Calculated properties

compound & symmetry & method & result & expt. \\
\hline
monoclinic ZnAs2 & - & r2SCAN meta-GGA & E_form -0.22 eV per atom & formation enthalpy -73.61 kJ/mol (emf of a molten-salt cell) \\
Cu2GeTe2Se & Cmc21 & r2SCAN meta-GGA & bulk elastic modulus 58 GPa & - \\